Compound  Symmetry  System  Method  Remark  Result  experiment
InB4Sb5  Imm2  (100) surface, 5.6 Å film  r2SCAN meta-GGA  -  average nearest-neighbor distance 2.159 Å; slab thickness between the outermost nuclei 4.408 Å; min. internuclear distance 1.675 Å  -
BaIn2O4  I41/amd  substitutional nitrogen on the oxygen site (N_O), substitution level 1/16  GGA-PBEsol  -  calculated largest energy gap near the Fermi level 0.644 eV; calculated highest occupied to lowest unoccupied eigenvalue gap 0.644 eV  undoped BaIn2O4 (monoclinic, P21/c): band gap 2.8 eV (powder, diffuse reflectance)
TiMoAl4  Imma  (001) surface, 12.1 Å film  PBEsol+DMFT  -  largest local d moment surviving at long times in the paramagnet 0.290 Bohr magnetons; largest instantaneous d-electron local moment 1.751 Bohr magnetons; m*/m_band 1.292  -
NiCu4Al2  R3m  (11-20) face, 6.6 Å thin film  DFT-LDA  -  electronic density of states near the Fermi level (within about 0.2 eV) 0.457 states/eV per atom  -
Nb2Al3Pt3  Pmmn  -  r2SCAN+D3(BJ)  -  calculated E_gap 0.00 eV  -
Mg4Ag3Ge  R-3m  (11-20) surface, 9.3 Å film  HSE06 hybrid DFT  doubtful: it includes the strain energy of another functional's geometry  surface energy per unit area 0.74 J/m2  -
ordered CdS0.2Se0.8  I-4m2  (1 0 0) face, 6.4 Å thin film  GGA-PBEsol  -  VBM depth below vacuum 5.63 eV  -
UIrSi3  I4mm  (1 0 0) face, 6.2 Å thin film  GGA-PBEsol  -  surface energy per unit area 1.67 J/m2  -
Fe5Ni  C2/m  (0 1 0) face, 10.9 Å thin film  HSE06 hybrid DFT  not the ground state  magnetic moment per atom 2.56 Bohr magnetons per atom  -
Ca2RuSi2  C2/m  (0 1 0) face, 8.5 Å thin film  GGA-PBEsol  -  electronic density of states near the Fermi level (within about 0.2 eV) 0.497 states/eV per atom  -
Ti3RhZn2  P4mm  -  r2SCAN meta-GGA  -  formation energy per atom -0.42 eV/atom  -
InGa7As2Sb6  P1  neutral Ga vacancy (site 1 of 7), 32-atom cell, from the pure elements  GGA-PBEsol  doubtful  defect formation enthalpy ΔH_f 2.03 eV  -
K2FeO6I  Fm-3m  neutral Fe vacancy, 40-atom cell, from the pure elements  r2SCAN-L  not the ground state; doubtful: it includes the strain energy of another functional's geometry  defect formation enthalpy ΔH_f 5.57 eV  -
Ba2Pt3ZnSi4  P-4m2  neutral zinc-on-platinum antisite (Zn_Pt) (5-fold site), supercell size: 30 atoms  DFT-LDA  -  electronic density of states near the Fermi level (within about 0.4 eV) 0.451 states/eV per atom  -
Mg4Au3Ga  P4/mmm  (1 1 0) face, 6.9 Å thin film  r2SCAN meta-GGA  -  surface energy per unit area 0.83 J/m2  -
CoV  Pm-3m  (1 1 0) face, 6.1 Å thin film  N12  -  WF 4.30 eV  -
RbNiBr3  P63/mmc  -  r2SCAN+rVV10  not the ground state  largest local spin magnetic moment μ_spin 1.550 Bohr magnetons  -
MnTeMoO6  -  neutral Mo vacancy in a sheet, 36-atom cell  HSE06 hybrid DFT  doubtful  VBM depth below vacuum 7.14 eV  -
YScAg4  P4/mmm  (1 1 0) face, 10.1 Å thin film  r2SCAN meta-GGA  -  electronic density of states near the Fermi level (within about 0.2 eV) 0.579 states/eV per atom  -
V3Mo5N8  P-3m1  neutral molybdenum-site vacancy (v_Mo) (site 3 of 3), supercell size: 32 atoms  r2SCAN meta-GGA  -  mean radial shift ⟨Δr⟩ of the defect's first neighbours (negative if inward) 0.003 Å; largest displacement of a host atom 0.170 Å  -
ordered Pd4Se0.5S0.5  P-4  -  PET-MAD-S 1.6 (machine-learned potential)  -  bulk modulus K 141 GPa  -
Ru3Ni  P-6m2  (11-20) face, 8.0 Å thin film  HISS  -  electronic density of states near the Fermi level (within about 0.2 eV) 0.633 states/eV per atom  -
VIn7Se8  Cm  two widely spaced dopants  DFT-LDA  doubtful: it includes the strain energy of another functional's geometry  binding energy E_b of the defect pair (negative for attraction) -0.099 eV  -
rock-salt GaTe  Fm-3m  -  vdW-DF3-opt2  doubtful  electronic density of states near the Fermi level (within about 0.4 eV) 0.472 states/eV per atom  -